Calculated properties

[PBEsol] ordered Mg0.25Hg0.375Zn0.375Se (P3m1): mean atomic volume = 25.7 A^3/atom
[r2SCAN] cadmium lead antimonide (CdPbSb2) (I-42d): mean atomic volume = 36.6 A^3/atom
[r2SCAN] Sr-Ir-Zn compound SrIr2Zn (R-3m): mean atomic volume = 22.8 A^3/atom
[optB88-vdW] niobium palladium antimonide (NbPd6Sb) (P4/mmm): mean atomic volume = 16.2 A^3/atom
[r2SCAN] HfNbTi2N2 (Pm): mean atomic volume = 13.3 A^3/atom
[r2SCAN+SOC] Sc-Ni-Al compound Sc2NiAl8 (P4/mmm): mean atomic volume = 16.4 A^3/atom
[r2SCAN] Zn2NF (I4_1/amd): mean atomic volume = 11.0 A^3/atom
[r2SCAN] Ag3PS4 (I-42m): mean atomic volume = 21.7 A^3/atom [experiment: Ag3PS4 (Pmn21): volume = 21.32 Å³/atom (diffraction)]
[r2SCAN] AgAl5 (P2/m): mean atomic volume = 16.2 A^3/atom
[r2SCAN] Zn-Ni-Ga compound ZnNi2Ga (Fm-3m): mean atomic volume = 11.7 A^3/atom
[r2SCAN+D3(BJ)] V-Zn-Al-Ga compound V3Zn6Al2Ga (C2/m), at 6 GPa: mean atomic volume = 12.9 A^3/atom
[SevenNet-l3i5 (machine-learned potential)] ordered Mg0.25Hg0.75S0.5Te0.5 (Pm), +0.8% (001) biaxial strain: mean atomic volume = 31.1 A^3/atom
[GAM] Y-Cu-Ag-Sn compound Y4CuAg3Sn2 (Cm) (remark: doubtful: it relaxed to a cell whose proportions differ from the given one's by over 8%): mean atomic volume = 23.9 A^3/atom
[OFR2] HgTlInSnI4 (Cm): mean atomic volume = 36.9 A^3/atom
[r2SCAN+D3(BJ)] InBr2Cl (P1): mean atomic volume = 29.9 A^3/atom
[HSE06] Hf-Mg-Al compound HfMgAl2 (P4/mmm): mean atomic volume = 18.0 A^3/atom